DFT results

crystal & space group & case & functional & remark & result & observed \\
\hline
Ti2CuAl5 & Pmmm & spin-orbit: if heavy & r²SCAN & - & ρph(300 K) along the best-conducting direction (r2SCAN, SOC-corrected where applicable) 6.62 μΩ cm; ρ_max/ρ_min over directions (r2SCAN, SOC-corrected where applicable) 1.73; r2SCAN Ziman electron-phonon resistivity at 77 K, SOC-corrected where applicable 0.68 μΩ cm; phonon-limited TCR at 300 K (r2SCAN, including any SOC correction) 0.412 % per K; r2SCAN Drude scattering time τ of electrons at 300 K, including any SOC correction 27.4 fs; Drude plasma energy at the r2SCAN level, with any correction for the spin-orbit interaction 4.62 eV & - \\
Bi3InKP & Pnma & - & HSE06 & without spin-orbit coupling & calculated energy gap 0.25 eV & - \\
PdPtS2 & I4122 & (112) surface & r²SCAN & - & surface energy γ 0.82 J/m2 & - \\
Sc2CuZn & Fm-3m & - & r²SCAN+rVV10 & - & magnetic moment per atom 0.00 μB/atom & - \\
Ga3CdSiP5 & C2221 & - & r²SCAN & - & bulk modulus B0 85 GPa & - \\
WTiCaLiO6 & R3 & - & r²SCAN+rVV10 & - & mass per unit volume 5.68 g cm⁻³; formation energy with respect to competing phases 81 meV per atom; atomisation energy per atom 6.30 eV atom⁻¹; total DOS at the Fermi energy 0.23 per eV per atom & - \\
TiSe3 & P21/m & - & HSE06 & - & calculated smallest direct band-gap energy Eg,dir 0.71 eV & - \\
Mo2MgO6 & P42/mnm & - & HSE06 & - & calculated energy gap 2.26 eV & - \\
CaCuZnTa2N5 & Cc & - & HSE06, of the electrons alone, at long wavelengths & - & refractive index (RI) 2.468; n_max − n_min 0.109 & - \\
(012) CuCaP3 surface & P212121 & - & r²SCAN & - & surface energy γ 0.64 J/m2 & - \\
V6GaAs & P4/mmm & - & r²SCAN+rVV10 & - & magnetic moment per atom 0.00 μB/atom & - \\
Ga2ZnO4 & R-3 & - & r²SCAN & - & κph,a (300 K, r2SCAN BTE) 5.64 W/m·K; κ_lat,b (300 K, BTE, r2SCAN) 5.64 W/m·K; c-axis lattice thermal conductivity at 300 K from the Boltzmann transport equation with r2SCAN 11.77 W/m·K; cutoff MFP giving half of the total lattice thermal conductivity at 300 K by the BTE with the r2SCAN meta-GGA 48.1 nm; isotropic average of the lattice thermal conductivity tensor at 300 K without isotopic disorder (phonon Boltzmann equation, r2SCAN meta-GGA) 7.76 W/m·K; 4-phonon to total scattering rate ratio for heat-carrying modes (phonon BTE, r2SCAN, 300 K) 9.0 % & Ga2ZnO4 (Fd-3m): thermal conductivity = 22.1 W/(m K) (single crystal, 295 K, laser flash diffusivity); Ga2ZnO4 (spinel, Fd-3m): thermal conductivity = 22.13 W/(m K) (single crystal, 298 K) \\
Al4Pt & Cmmm & - & r²SCAN & - & calculated energy gap 0.00 eV & - \\
SnAl4Ga2LiAs7 & R3m & - & HSE06 & - & calculated energy gap 1.62 eV & - \\
TlCs2As3P4 & Cc & - & r²SCAN+rVV10 & - & dn_avg/dP 153.14 10⁻³ per GPa; maximum stress-optic constant C 183.6 per TPa; highest AO figure of merit for longitudinal acoustic waves 832.05 10⁻¹⁵ s³/kg; maximum Brillouin figure of merit n⁷p²/(ρv) 5413.7 10⁻⁹ m² s/kg & - \\
Bi3LuSr3 & P213 & temperature: 600, bands: hse06, carriers: electrons, doping: 19 & AMSET without the carriers' screening of phonons (r²SCAN's bands fitted to HSE06's, with spin-orbit coupling) & - & AMSET thermopower at n = 10¹⁹ cm⁻³ and T = 600 K -457 μV K⁻¹; maximum n-type power factor at 600 K (AMSET) 7.4 μW/(cm K²); AMSET power factor at 600 K and optimal electron doping along the most favourable axis 7.4 μW/(cm K²); n-type power factor anisotropy at 600 K (AMSET, best-axis peak over worst-axis value at the same doping) 1.0; peak n-type ZT at 600 K with an assumed lattice thermal conductivity 0.40 & - \\
NH4K3Na3Tl3Be4InAlF22 & P1 & - & HSE06 & - & calculated smallest direct band-gap energy Eg,dir 5.56 eV & - \\
Ni2CsP2 & I4/mmm & - & linear response in r²SCAN & - & EPC constant λ calculated with r2SCAN 0.50 & - \\
CdI2-type TiTe2 & - & - & r²SCAN+D4 & - & mass per unit volume 6.06 g cm⁻³; formation energy with respect to competing phases -35 meV per atom; total DOS at the Fermi energy 0.41 per eV per atom & density = 6.24 g/cm³ \\
β-FeNaO2 & - & - & PBEsol+U & without LO-TO splitting & highest-frequency Γ mode without LO–TO splitting 704 cm-1 & - \\
(130) In3S4 surface & Cmmm & - & r²SCAN & - & surface energy γ 0.25 J/m2 & - \\
GaCuNi8Co6 & I4/mmm & - & r²SCAN & - & shear modulus G 89 GPa; E-modulus 233 GPa & - \\
ordered K0.5Na0.5AlSb4 & Pmn21 & - & r²SCAN+rVV10 & - & mass per unit volume 4.76 g cm⁻³; formation energy with respect to competing phases 10 meV per atom; atomisation energy per atom 2.91 eV atom⁻¹ & - \\
Mg4P6N12Te & I-43m & - & derived from first-order quasi-harmonic phonons in HSE06 (with r²SCAN's k-mesh correction) & - & thermoelastic relaxation strength at 300 K (HSE06) 1.27 parts per thousand & - \\
CrF2 & Pnma & - & r²SCAN+U & - & formation energy from the elements -2.62 eV atom⁻¹ & CrF2 (P21/c): formation enthalpy = -757 kJ/mol (298 K) \\
AgPdCrO4 & Pnma & - & r²SCAN+U & - & magnetic moment per atom 0.00 μB/atom & - \\
Tl2S3 & P63mc & - & optB86b-vdW & - & calculated energy gap 0.00 eV & - \\
Hf5Si3B & P63/mcm & - & r²SCAN & - & shear modulus G 112 GPa; E-modulus 270 GPa & - \\
Mg2Hf3N4 & R-3m & (0001) surface & r²SCAN & - & surface energy γ 0.97 J/m2 & - \\
Cr2P2O7 & C2/c & - & r²SCAN+U & - & mass per unit volume 3.46 g cm⁻³; formation energy with respect to competing phases 38 meV per atom & - \\
AlTe & P63/mmc & temperature: 600, bands: hse06, carriers: holes, doping: 19 & AMSET without the carriers' screening of phonons (r²SCAN's bands fitted to HSE06's, with spin-orbit coupling) & - & ratio of POP to total scattering rate for holes in the pristine crystal at T = 600 K 77 %; polar optical phonon scattering rate of holes in the pure crystal at 600 K 58.5 per ps; AMSET-predicted Seebeck coefficient α at nh = 10¹⁹ cm⁻³ and T = 600 K 292 μV K⁻¹ & - \\
WC-type TaN & - & - & r²SCAN & - & mass per unit volume 15.03 g cm⁻³; formation energy with respect to competing phases 20 meV per atom; atomisation energy per atom 7.67 eV atom⁻¹; total DOS at the Fermi energy 0.03 per eV per atom & TaN (hexagonal, P-62m): cohesive energy = 7.8 eV per atom (atomization enthalpy at 298 K, thermochemical cycle); TaN (phase not stated): density = 13.8 g/cm³ (given as specific gravity) \\